{"compound": "rhombohedral AgLiCl₂", "space_group": "R3̄m, no. 166", "system": "under uniaxial strain of +1% in the [0001] direction, other dimensions fixed", "method": "PBE+D3", "energy relative to the unstrained structure [meV per atom]": 0.415, "uniaxial stress (tension positive) [GPa]": 0.670}
{"compound": "ilmenite cobalt metastannate", "space_group": "R3̄, no. 148", "system": "at the lattice parameters of MnSnO₃", "method": "DFT-r2SCAN", "largest atomic spin magnetic moment [μB]": 2.705}
{"compound": "orthorhombic SnAsGe₂", "space_group": "Pmm2, no. 25", "system": "under an applied pressure of 4 GPa", "method": "DFT-PBEsol", "first-shell Ge bond distance (max.) [angstrom]": 2.838, "volume change [%]": -4.715}
{"compound": "cubic perovskite CaMoO₃", "lab value": "CaMoO3 (perovskite type, Pnma): density = 5.171 g/cm³ (X-ray cell volume)", "method": "DFT-PBE", "ρ [g cm⁻³]": 4.933, "average nearest-neighbor distance [angstrom]": 2.142, "a [angstrom]": 3.957, "⟨dNN⟩ (Mo site, 6-fold coordination) [angstrom]": 1.978}
{"compound": "tetragonal Cd₂SO", "space_group": "P4/mmm, no. 123", "system": "+1% biaxial strain parallel to (110)", "method": "r²SCAN+D4", "theoretical lowest direct bandgap [eV]": 1.462}
{"compound": "cubic FePt (iron platinum)", "space_group": "Pm3̄m, no. 221", "system": "at the lattice parameters of FeCo", "lab value": "unstrained FePt (L1_0, P4/mmm): saturation moment per atom = 1.7 μB (approximate value, magnetometry)", "method": "DFT-PBEsol", "net spin moment [μ_B/atom]": 1.2}
{"compound": "tetragonal CoNi₄Si₁₀", "space_group": "I4/mmm, no. 139", "system": "+2% biaxial strain parallel to (001)", "method": "PET-OMat-S (machine-learned potential)", "energy relative to the unstrained structure [meV per atom]": 4.801, "mean in-plane normal stress in the tension-positive convention [GPa]": 2.971}
{"compound": "rock salt gallium nitride", "space_group": "Fm3̄m, no. 225", "system": "+0.8% strain applied along the [111] axis", "lab value": "unstrained GaN (wurtzite): electron mass = 0.2 m_e (Gamma valley)", "method": "DFT-PBE", "electron band mass [m₀]": 0.22}
{"compound": "trigonal ZrSn₄S₁₀", "space_group": "P3̄m1, no. 164", "method": "PBE+D3(BJ)", "V/N [Å³/atom]": 22}
{"compound": "wurtzite cadmium sulphide", "space_group": "P6₃mc, no. 186", "method": "DFT-r2SCAN", "lowest zone-centre optic mode frequency (negative when imaginary) [cm^-1]": 42.02}
{"compound": "rhombohedral Rb₂Ni₃PbF₁₂", "space_group": "R3̄m, no. 166", "method": "PBE+U", "net spin moment [μ_B/atom]": 0.1}
{"compound": "tetragonal KRbSn₂I₆", "space_group": "P4/mmm, no. 123", "method": "DFT-PBE", "direction-averaged hole mass mh (harmonic mean) [m₀]": 0.044}
{"compound": "monoclinic InGa₂AlAs₄", "space_group": "Pm, no. 6", "method": "HSE06@PBE", "theoretical electronic band gap [eV]": 1.3}
{"compound": "tetragonal perovskite PbVO₃", "lab value": "highest zone-centre phonon = 874 cm⁻¹ (single crystal, polarized Raman at room temperature)", "method": "MACE-MPA-0 (machine-learned potential)", "remark": "without LO-TO splitting", "maximum zone-center phonon frequency (no LO-TO splitting) [cm^-1]": 888}
{"compound": "RuNiAl4", "space_group": "I4/mmm", "system": "-1.5% biaxial strain in the (001) plane, other dimensions held", "method": "DFT-PBEsol", "density of states within about 0.2 eV of the Fermi energy [states/eV per atom]": 0.454, "energy relative to the unstrained structure [meV per atom]": 6.932, "mean in-plane normal stress in the tension-positive convention [GPa]": -4.755}
{"compound": "Cd2SnGeO6", "space_group": "R3", "system": "at 16 GPa", "method": "B3LYP", "theoretical lowest direct bandgap [eV]": 3.392}
{"compound": "alpha-tin", "lab value": "Sn (diamond cubic (alpha-Sn), Fd-3m): highest zone-centre phonon = 198 cm⁻¹ (film, 300 K, Raman spectroscopy)", "method": "DFT-r2SCAN", "remark": "without LO-TO splitting", "maximum zone-center phonon frequency (no LO-TO splitting) [cm^-1]": 190}
{"compound": "trigonal Sc₂Ge₂S₅", "space_group": "P3̄m1, no. 164", "method": "GLLB-SC", "direction-averaged hole mass mh (harmonic mean) [m₀]": 0.439}
{"compound": "hexagonal SiGe", "space_group": "P6₃mc, no. 186", "system": "starting from the P63mc structure", "method": "rVV10", "remark": "doubtful: it includes the strain energy of another functional's geometry", "formation energy [eV atom⁻¹]": 0.0}
{"compound": "TiSTe", "system": "sheet, +2% biaxial strain in its plane", "method": "DFT-r2SCAN", "remark": "doubtful", "valence band maximum below the vacuum level [eV]": 5.1}
{"compound": "InSbTe₃", "system": "free-standing 2D crystal", "method": "DFT-PBE", "a [angstrom]": 4.310, "b lattice parameter [angstrom]": 7.353, "average nearest-neighbor distance [angstrom]": 2.979, "thickness between the outermost atoms [angstrom]": 7.251, "shortest bond length from Te to its first coordination sphere [angstrom]": 2.937, "first-shell Te bond distance (max.) [angstrom]": 3.242}
{"compound": "orthorhombic Rb₂Sr₈Si₃S₅", "space_group": "Fmm2, no. 42", "method": "RPBE", "remark": "doubtful", "density of states within about 0.4 eV of the Fermi energy [states/eV per atom]": 0.476}
{"compound": "tetragonal Ba₂TiPbO₆", "space_group": "I4/m, no. 87", "system": "at the lattice parameters of Ba₂ZrPbO₆", "method": "DFT-HSE06", "theoretical lowest direct bandgap [eV]": 2.259}
{"compound": "cryolite-type sodium hexafluoroscandate", "lab value": "volume = 13.20 Å³/atom (diffraction)", "method": "PET-MAD-S 1.6 (machine-learned potential)", "V/N [Å³/atom]": 13}